MgScV2N [P4/mmm] was studied in r²SCAN, where its ρλ along the c-axis equals 10.76 10⁻¹⁶ Ω m².
NaICl2 [C2/c] was studied in r²SCAN, where its atomic volume equals 30.5 Å3/atom.
Within WC, L10 FePt is found to have a total magnetic moment per atom of 1.64 μ_B/atom. In experiments on it, the net moment is 1.7 μB/atom.
Within MGGAC, ZrTiGeS6 [P3m1] is found to have an electron band mass of 0.59 m_0.
Sr2YAgS4 [P2/m] was studied in SevenNet-l3i5 (machine-learned potential) (remark: without LO-TO splitting), where its ω_max(Γ) equals 275 1/cm.
Ba2RhTaO6 [Fm-3m] was studied in GGA-PBEsol, where its ν_VRH equals 0.270, its longitudinal sound velocity vl (polycrystalline) equals 6.156 km/s, its vt (polycrystal) equals 3.457 km/s and its Debye temperature ΘD from the average sound velocity equals 486.9 K.
Within GGA-PBEsol, Cu3Ni [P63/mmc] is found to have a formation enthalpy of 0.02 eV/atom.
Cd3PbSn2Se4Te2 [C2] was studied in GGA-PBEsol (remark: doubtful: it relaxed to a cell whose proportions differ from the given one's by over 8%), where its formation enthalpy equals -0.39 eV/atom.
Within GGA-PBEsol, MgPtPdSi [F-43m] is found to have a density of states within about 0.2 eV of the Fermi energy of 0.399 states/eV per atom, a Fermi-surface average of vF of 7.952 10⁵ m/s, a VRH shear modulus G of 26.04 GPa, a Young's modulus (Voigt–Reuss–Hill average) of 74.20 GPa, a single-crystal elastic constant C11 of 180.6 GPa and a single-crystal elastic constant C12 of 155.7 GPa.
Within BEEF-vdW, Lu2PdZnO6 [R-3] is found to have a hole eff. mass (directional harmonic avg.) of 1.782 m_0 and a maximum zone-centre vibrational frequency of the computational cell of 575.7 1/cm.
La2CuZn [R3m] was studied in r2SCAN+D3(BJ), where its wavenumber of the lowest-lying optical phonon at the Brillouin zone centre (negative if imaginary) equals 98.88 1/cm.
Within GGA-PBEsol, Be4HgS5 [R3m] (remark: doubtful) is found to have a mean high-frequency relative permittivity of 6.276 and a static refractive index n(0) averaged over directions of 2.505.
Within GGA-PBEsol, MgSiN2 [P3m1] is found to have a calculated smallest direct gap of 1.531 eV. In the lab, MgSiN2 (Pna21) shows a smallest direct gap of 6.35 eV (film, optical transmittance).
chalcopyrite AgAlSe2 was studied in r²SCAN, where its a-axis lattice constant equals 6.003 Å, its c-axis lattice parameter equals 10.93 Å, its D_calc equals 4.938 g/cc, its average nearest-neighbour interatomic distance equals 2.464 Å, its shortest bond length from Ag to its first coordination sphere equals 2.664 Å and its largest Ag–ligand distance in the first coordination shell equals 2.664 Å. Experimentally, it has a = 5.968, c = 10.77 Å (chalcopyrite, 298 K) and a density of 5.07 g/cm³ (chalcopyrite, X-ray).
BaIn2TeSe3 [C2] was studied in HSE, where its maximum zone-centre vibrational frequency of the computational cell equals 232.9 1/cm and its energy of mixing ΔE_mix (reference states: BaIn2Te4 and BaIn2Se4, both in space group I422) equals 10.61 meV/atom.
Within HSE, Be2CuInS4 [I-42m] is found to have a calculated smallest direct gap of 2.877 eV.
Within r²SCAN, TaTi2MoP4 [Pmm2] is found to have a formation enthalpy of -1.00 eV/atom.
Cr2FeAl [Pmmm] (biaxial ε∥ = +2.4%, (001) plane) was studied in GGA-PBEsol (remark: doubtful), where its total magnetic moment per atom equals 0.26 μ_B/atom.
Zr2PdBi3 [P-4m2] was studied in HISS, where its atomic volume equals 23.8 Å3/atom.
Within r2SCAN+D3(BJ)-ATM+SOC, FrLiCuPo2 [I-4m2] is found to have an atomic volume of 32.3 Å3/atom.
Within GGA-PBEsol, OsGa3 [P42/mnm] (biaxial ε∥ = +2.4%, (001) plane) is found to have an E_strain of 13.21 meV/atom and an average in-plane normal stress (+ tensile, − compressive) of 4.813 GPa.
Within GGA-PBEsol, Y2VAsO8 [I-4m2] is found to have a wavenumber of the lowest-lying optical phonon at the Brillouin zone centre (negative if imaginary) of 86.50 1/cm, a mean high-frequency relative permittivity of 3.952, an average lattice thermal conductivity at room temperature of 8.467 W/m·K, a lattice thermal conductivity perpendicular to the c axis at room temperature of 7.340 W/m·K, a lattice contribution to the c-axis thermal conductivity at room temperature of 10.72 W/m·K and an orientation-averaged phonon thermal conductivity at room temperature for isotopically pure material of 8.474 W/m·K.
Within mBJ, Th3P4-type Ti3N4 [I-43d] is found to have an electron band mass of 0.50 m_0.
Within HSE06+D3(BJ), Zr3TiP2S4 [Pm] is found to have a formation enthalpy of -1.65 eV/atom.
Within rMS-RPBEl, LaCu2Ge2 [I4/mmm] is found to have a density of states within about 0.2 eV of the Fermi energy of 0.280 states/eV per atom.
BaCdS2O8 [R-3] (same cell size and shape as BaMgS2O8) was studied in r2SCAN+D4, where its calculated bandgap equals 5.68 eV.
CaGa2Se4 [P-42m] was studied in GGA-PBEsol (remark: doubtful), where its static εr equals 9.4.
AlB2N3 [Cm] (at 12 GPa) was studied in DD-r2SCANH, where its calculated bandgap equals 4.66 eV.
Within GGA-PBEsol, HgCdC4N4S4 [I-4] is found to have a static εr of 5.8.
Within HSE, InGa2NSb2 [Cm] is found to have an atomic volume of 23.3 Å3/atom.
CsAgPo [P4/nmm] was studied in HSE, where its calculated bandgap equals 1.00 eV.
In2SnS [I-42d] (+1.5% biaxial strain in the (001) plane, other dimensions held) was studied in r²SCAN, where its average nearest-neighbour interatomic distance equals 2.722 Å, its shortest bond length from S to its first coordination sphere equals 2.694 Å and its largest S–ligand distance in the first coordination shell equals 2.694 Å.